Simulation summary

* zinc blende GaAs, Bi(As), 1 out of 16: GGA-PBEsol theoretical E_LUMO − E_HOMO 0.186 eV
* CoNiB in Fmmm: GGA-PBEsol (remark: without LO-TO splitting) highest phonon wavenumber at q = 0 (without LO–TO splitting) 529 cm^-1
* B20 CoSi in P2_13, neutral Va(Co), cobalt-rich, 32 atoms/cell: GGA-PBE (remark: doubtful: it includes the strain energy of another functional's geometry) ΔEf 1.24 eV
* K2As2SnS6 in P-3: PW91 theoretical widest band gap in the vicinity of the Fermi level 1.251 eV, theoretical E_LUMO − E_HOMO 1.251 eV; vs experiment: band gap = 1.89 eV (powder, diffuse reflectance)
* fcc Zr: GGA-PBE volume 23.2 A^3/atom; vs experiment: Zr (Im-3m): volume = 23.72 Å³/atom (diffraction)
* (001)-oriented Ta2Mo surface in Fmmm, 6.8 Å thick film: PW91 theoretical E_gap 0.00 eV
* (110)-oriented ZnTe surface in F-43m, 17.3 Å thick film: r2SCAN meta-GGA surface energy per unit area 0.32 J/m^2; vs experiment: surface energy = 0.56 J/m² ((110) face, fracture energy, fracture experiments)
* MgZn5O6 in P31m: rigid-ion Morse (force field) elastic stiffness constant C44 42.43 GPa
* TaCu in R-3m, neutral Cu-on-Ta antisite, 32-atom cell: GGA-PBE average nearest-neighbor outward relaxation at the defect site -0.023 Å, max. displacement of host atoms 0.058 Å
* W2Ge3 in I4/mmm, neutral Va(W), 25-atom supercell: SCAN average DOS within approximately ±0.4 eV of the Fermi level 0.524 states/eV per atom
* Ti6Ni16Ge7 in Fm-3m, Hf(Ti), 1 out of 6: GGA-PBEsol substitutional energy -0.42 eV
* NaBiF6 in Fm-3m, neutral Va(Na), 32-atom supercell: HSE06 hybrid DFT (remark: doubtful) net spin magnetisation per cell 1 μ_B